Crystal  Symmetry  Case  Functional  Remark  Volume per atom [A^3/atom]  experimental value
ordered Ge2.5Si0.5N4  I-4, tetragonal  under biaxial strain of +2% in the (001) plane  DFT-r2SCAN  -  11  -
Al4PAs3  P-43m  +2% uniaxial strain along [001]  GFN1-xTB (tight binding)  -  22  -
Sr2CaTi3O9  P4/mmm  at 3 GPa  DFT-PBEsol  -  11  -
ordered Hf0.5Ti0.5Mo  P2/m, monoclinic  -  DFT-PBE  -  17  -
2H-CuAlO2  P6_3/mmc, hexagonal  pressurized to 5 GPa  DFT-PBEsol  -  10  CuAlO2 (P63/mmc) at ambient pressure: volume = 9.99 Å³/atom (diffraction)
rock-salt SnS  -  -  DFT-PBEsol  -  24  volume = 24.39 Å³/atom (diffraction)
HfO2  C2/m, monoclinic  under biaxial strain of +0.8% in the (100) plane  vdW-DF2  -  15  unstrained HfO2 (P21/c): volume = 11.53 Å³/atom (diffraction)
Cu2H2OS  Pm, monoclinic  under biaxial strain of +1.6% in the (001) plane  optB88-vdW  doubtful: it relaxed to a cell whose proportions differ from the given one's by over 8%  11  -
Sc4GaAl2N7  R3m, rhombohedral  -  PET-OMat-S+D3(BJ) (machine-learned potential)  -  10  -
Ag5FBr4  I4/mmm, tetragonal  pressurized to 1.5 GPa  GFN1-xTB (tight binding)  -  24  -
w-BN  -  -  r²SCAN+rVV10  -  6  BN (F-43m): volume = 5.91 Å³/atom (diffraction)
red lead (Pb3O4)  -  -  DFT-PBEsol  -  19  volume = 18.20 Å³/atom (293 K, diffraction)
ordered Ge0.25Si0.75O2  P3m1, trigonal  -  rigid-ion Morse (force field)  -  18  -
CdVO3  Pm-3m, cubic  pressurized to 12 GPa  DFT-PBE  -  10  CdVO3 (Pnma) at ambient pressure: volume = 13.39 Å³/atom (diffraction)
Ta2NbAl6  C222  -  MACE-MPA-0 (machine-learned potential)  -  17  -
Ru7Rh2Pt5  P3m1, trigonal  under biaxial strain of +1.6% in the (10-10) plane  DFT-r2SCAN  -  15  -
LaNi2B2C  I4/mmm, tetragonal  -  DFT-PBEsol  -  11  -
Ru4Co  R-3m, rhombohedral  -  DFT-PBE  -  13  -
Ti3ZrNb2N6  P3m1, trigonal  pressurized to 12 GPa  DFT-r2SCAN  -  10  -
Li2SbPO6  R-3, rhombohedral  -  DFT-PBEsol  -  9  -
ordered ZnS0.8Se0.2  R3m, rhombohedral  uniaxially strained by -1% along [0001]  DFT-PBEsol  -  20  -
MnP-type NiSi  Pnma, orthorhombic  pressurized to 10 GPa  PET-MAD-S 1.6 (machine-learned potential)  -  11  NiSi (Pnma) at ambient pressure: volume = 12.15 Å³/atom (diffraction)
In4P3N  P-43m  -1.6% biaxial strain in the (001) plane  MACE-MPA-0 (machine-learned potential)  -  23  -
Lu4Ag2LiCuS8  Cm, monoclinic  under biaxial strain of -1.5% in the (001) plane  PET-MAD-S 1.6 (machine-learned potential)  -  21  -